| formula | space group | functional | birefringence in HSE06 | refractive index in HSE06 | measured |
|---|---|---|---|---|---|
| NdScO3 | P63cm, #185 | HSE06, on the structure from r2SCAN, of the electrons alone, at long wavelengths | 0.056 | 1.955 | NdScO3 (Pnma): refractive index = 2.15 (film, ellipsometry at 400 nm) |